Calculated properties

hexagonal Cs₃AgTe (space group P6₃/m), -1% [0001] uniaxial strain
functional: hybrid DFT (HSE06)
remark: without LO-TO splitting
ω_max(Γ): 140 1/cm

tetragonal Ag₅Cu₄ (space group I4/mmm)
functional: MACE-MPA-0 (machine-learned potential)
atomic volume: 15.5 Å^3/atom

Sc4InGaN2 (space group P-6m2)
functional: hybrid DFT (HSE06)
DOS near E_F (about ±0.2 eV): 0.411 states/eV per atom

cubic TiTaMnNi (space group F4̄3m), biaxially strained by -1% in the (001) plane
functional: DFT (r2SCAN)
atomic volume: 13.6 Å^3/atom

monoclinic HfNb₂C₂ (space group C2/m)
functional: DFT (PBEsol)
atomic volume: 13.6 Å^3/atom

rhombohedral Sr₂NiAl (space group R3m)
functional: DFT (r2SCAN)
atomic volume: 32.6 Å^3/atom

rhombohedral barium cyanamide (BaCN₂) (space group R3̄m), biaxially strained by +0.5% in the (0001) plane
functional: GW (G₀W₀@r2SCAN)
computed bandgap: 4.62 eV

monoclinic WMoGeSi₃ (space group Cm)
functional: DFT (PBEsol)
electron-phonon resistivity at 300 K: 14.3 μΩ cm

black orthorhombic cesium lead iodide
functional: hybrid DFT (HSE06)
lowest q = 0 optical phonon frequency ν_opt (minus sign if imaginary): 14.72 1/cm

A15 V₃Ir, sheared by +0.75% between the [001] and [110] axes
functional: PET-OMat-S (machine-learned potential)
lowest q = 0 optical phonon frequency ν_opt (minus sign if imaginary): 130.9 1/cm

hexagonal Sr₃ZnGe₃Si₂ (space group P6̄2m)
functional: hybrid DFT (HSE06)
computed bandgap: 0.00 eV

Ti2Bi (space group I4/mmm), +3% biaxial strain in the (100) plane, other dimensions held
functional: PET-OMat-S (machine-learned potential)
strain energy E_s: 20.00 meV atom⁻¹
mean in-plane normal stress in the tension-positive convention: 4.740 GPa

monoclinic gadolinium niobate (GdNbO₄) (space group P2/c)
functional: hybrid DFT (HSE06)
computed bandgap: 4.99 eV
experiment: GdNbO4 (monoclinic fergusonite, C2/c): band gap = 4.93 eV (powder, UV-vis diffuse reflectance)

K4SSe (space group P4/mmm)
functional: DFT (r2SCAN)
computed bandgap: 2.62 eV

Zr4PdAg (space group Cmmm), on the lattice of Zr4PdCu
functional: optPBE-vdW
DOS near E_F (about ±0.2 eV): 0.555 states/eV per atom

tetragonal Sn₈PbGe (space group P4/m)
functional: HSEsol
ω_max(Γ) of the simulation cell: 111.4 1/cm

AlCl3 (space group R-3)
functional: DD-RSH-CAM
computed smallest direct gap: 9.041 eV

Ti2InAl (space group P4/mmm)
functional: rVV10
atomic volume: 17.8 Å^3/atom

tetragonal diplatinum silicide, biaxially strained by -2.4% in the (100) plane
functional: PET-OMAD-S (machine-learned potential)
remark: doubtful
strain energy E_s: 14.66 meV atom⁻¹
mean in-plane normal stress in the tension-positive convention: -6.964 GPa

rhombohedral LuScB₂O₆ (space group R3̄)
functional: TM
atomic volume: 10.7 Å^3/atom

tetragonal Sr₃Ca₂Bi₂O₂ (space group P4̄m2)
functional: WC
remark: doubtful: it includes the strain energy of another functional's geometry
formation energy: -1.78 eV/atom

rhombohedral LaPdCuZn (space group R3m), -3.6% (112̄0) biaxial strain, out-of-plane dimension fixed
functional: PET-OMat-S (machine-learned potential)
lowest q = 0 optical phonon frequency ν_opt (minus sign if imaginary): 95.83 1/cm

tetragonal ordered Si₀.₂₅Ge₀.₇₅O₂ (space group P4̄)
functional: rev-vdW-DF2
computed smallest direct gap: 4.195 eV

orthorhombic Pd₆In₃Hf₂Ga (space group Cmmm)
functional: SevenNet-l3i5 (machine-learned potential)
lowest q = 0 optical phonon frequency ν_opt (minus sign if imaginary): -42.38 1/cm

tetragonal MgAgCu₂ (space group I4/mmm)
functional: TPSS
DOS near E_F (about ±0.2 eV): 0.295 states/eV per atom
average v_F: 11.66 10⁵ m/s

Cd4SiGeO8 (space group F-43m)
functional: DFT (r2SCAN)
hole effective mass (harmonic mean over directions): 1.212 m_e

NaCl-type indium monoselenide
functional: MACE-MPA-0 (machine-learned potential)
atomic volume: 26.5 Å^3/atom

monoclinic Ca₃Cd₂As₄ (space group C2/m), in the unit cell of Ca₃Cd₂P₄
functional: r2SCAN+SOC
computed bandgap: 0.00 eV

Ba2HfZrO6 (space group P4/mmm), -2.4% biaxial strain in the (001) plane, other dimensions held
functional: PET-OMat-S (machine-learned potential)
strain energy E_s: 22.23 meV atom⁻¹
mean in-plane normal stress in the tension-positive convention: -10.56 GPa

ZrNbO4F (space group P2221)
functional: TM
atomic volume: 13.4 Å^3/atom

InAl3As2Sb2 (space group R3m)
functional: r2SCAN+SOC
hole effective mass (harmonic mean over directions): 0.174 m_e

ZrMn2O6 (space group P-31m), at 10 GPa
functional: MACE-MPA-0 (machine-learned potential)
remark: not the ground state
lowest q = 0 optical phonon frequency ν_opt (minus sign if imaginary): 170.8 1/cm